We ran DFT (PBE) on the (001) MgAg2 surface [Immm] (film 13.3 angstroms in thickness) (remark: doubtful: it includes the strain energy of another functional's geometry) and found that its surface energy γ is 0.96 J/m2. We ran MACE-MPA-0 (machine-learned potential) on NaLi2TlTe3 [P4/mmm] and found that its compression modulus is 25 GPa. When the (101) facet of khatyrkite (Al2Cu) (film 11.3 angstroms in thickness) is calculated with DFT (PBE) (remark: doubtful: it includes the strain energy of another functional's geometry), the surface energy γ is 1.12 J/m2. We ran PBE+D3 on ordered InSe0.5S0.5 [R3m] and found that its mh* (harmonic average over directions) is 0.212 mₑ. When an isolated sheet of ordered WSe1.5Te0.5 [Pmc21] (number of layers: 1) is calculated with PBE+D3(BJ) (remark: doubtful), the ionisation energy is 5.14 eV. We ran PBEsol+D3(BJ) on AuInSeTe [R3m] (remark: doubtful: it includes the strain energy of another functional's geometry) and found that its ΔEf is -0.06 eV atom⁻¹. We ran DFT (PBE) on the (100) Pd5Cu2 surface [C2/m] (film 10.9 angstroms in thickness) and found that its nearest-neighbor distance averaged over all atoms is 2.628 angstrom, its z_max − z_min of the slab's atomic positions is 9.802 angstrom and its separation of the closest pair of atoms is 2.608 angstrom. We ran r2SCAN+D3(BJ) on a neutral Se vacancy (V(Se)) in ordered ZnS0.75Se0.25 [Amm2] (48-atom supercell, elemental reference states) and found that its ΔEf is 3.66 eV. We ran DFT (PBE) on a neutral W vacancy (V(W)) in ordered W0.5Mo0.5N [P63/mmc] ((0001) biaxial strain ε = +0.75% (indexed on the ordered crystal's axes), 32 atoms per cell, elemental reference states) and found that its ΔEf is -0.92 eV. When In substituting for Mo (next to 6 Te) in WMoS2Te2 [P3m1] (25% In) is calculated with PBE+D3(BJ), the ⟨dNN⟩ (dopant site, 6-fold coordination) is 3.288 angstrom and the volumetric strain based on volume per atom is 3.159 %. We ran DFT (r2SCAN) on SnCuO2 [P4mm] and found that its density of states within about 0.2 eV of the Fermi energy is 0.372 states/eV per atom and its ⟨vF⟩ is 3.734 10⁵ m/s. We ran rev-vdW-DF2 on an isolated sheet of CdCl2-type cobalt chloride (number of layers: 1) and found that its energy of cleavage is 0.24 J/m2. We ran DFT (PBE) on a sheet of Hf2TiSnS8 [Pm] (1 layer) and found that its calculated lowest direct bandgap is 0.905 eV. When the (100) polar orthorhombic zirconia surface (film 10.6 angstroms in thickness) is calculated with HSE06@PBE, the calculated lowest direct bandgap is 5.640 eV. In experiments on bulk ZrO2 (monoclinic, P21/c), the smallest direct gap is 5.3 eV (electron energy loss spectroscopy). We ran hybrid DFT (HSE06) on CsRbGa2S4 [C2] and found that its calculated widest band gap in the vicinity of the Fermi level is 4.054 eV and its calculated energy separation between the highest filled and lowest empty states is 4.054 eV. We ran PW91 on the (11-20) Ga2CO surface [P3m1] (film 6.6 angstroms in thickness) and found that its density of states within about 0.2 eV of the Fermi energy is 0.063 states/eV per atom. When the (11-20) surface of CdZnSeTe [R3m] (8.8 Å film) is calculated with HSE06@PBE, the ionisation energy is 6.01 eV. We ran DFT (r2SCAN) on a substitutional Cl impurity at the S site (Cl(S)) (next to 3 Ta) in TaWS4 [P-6m2] (1-in-16 replacement) and found that its density of states within about 0.4 eV of the Fermi energy is 0.229 states/eV per atom. When the (11-20) Zn3S2Se surface [P3m1] (film 3.9 angstroms in thickness) is calculated with PET-OMAD-S (machine-learned potential), the surface energy γ is 0.37 J/m2. When Ta3WMo2 [Amm2] is calculated with DFT (r2SCAN), the average distance from Ta to its 8 nearest neighbors is 2.807 angstrom. We ran DFT-LDA on a neutral In vacancy (V(In)) in YCdInO4 [R3m] (28-atom supercell, elemental reference states) and found that its ΔEf is 8.45 eV. When the (110) ordered Cs0.6K0.4Cl surface [P4/mmm] (film 8.6 angstroms in thickness) is calculated with PET-OMat-S (machine-learned potential), the surface energy γ is 0.13 J/m2. We ran DFT (PBEsol) on a neutral Zr vacancy (V(Zr)) (site 1 of 3) in Zr6C5N [P-3m1] (36-atom supercell, elemental reference states) and found that its ΔEf is 7.33 eV. When the (11-20) CoRhAl surface [P3m1] (film 6.7 angstroms in thickness) is calculated with SevenNet-0 (machine-learned potential), the surface energy γ is 1.64 J/m2. We ran rVV10 on ThS3 [P21/m] (remark: doubtful) and found that its mh* (harmonic average over directions) is 1.509 mₑ. When W2Mo2SSe7 [Pm] is calculated with r2SCAN+D3(BJ), the calculated widest band gap in the vicinity of the Fermi level is 1.007 eV and the calculated energy separation between the highest filled and lowest empty states is 1.007 eV. When the (100) surface of FeAlF5 [Immm] (7.2 Å film) is calculated with DFT (PBE), the net magnetic moment μ is 0.57 Bohr magnetons per atom. We ran DFT-LDA on the (110) B2 cobalt aluminide surface [Pm-3m] (film 6.0 angstroms in thickness) and found that its density of states within about 0.2 eV of the Fermi energy is 0.946 states/eV per atom. We ran DFT (PBEsol) on a (001) surface slab of HfTa2Ge2Si4 (~13 Å thick, indexed on the ordered crystal's axes, outermost Si replaced by Ti) and found that its density of states within about 0.2 eV of the Fermi energy is 0.966 states/eV per atom. We ran DFT (PBE) on orthorhombic tungsten diphosphide (remark: doubtful: it includes the strain energy of another functional's geometry) and found that its ΔEf is -0.42 eV atom⁻¹. When the (001) surface of Ag2CO3 [P21/m] (4.9 Å film) is calculated with DFT (PBEsol), the surface energy γ is 0.40 J/m2. We ran r2SCAN+D3(BJ) on ordered InSe0.75S0.25 [C2/m] and found that its a-axis lattice constant is 34.34 angstrom, its lattice parameter b is 3.984 angstrom, its lattice parameter c is 6.896 angstrom, its mass per unit volume is 5.229 g/cc, its nearest-neighbor distance averaged over all atoms is 2.599 angstrom and its angle β between the conventional lattice vectors a and c is 101.4 deg.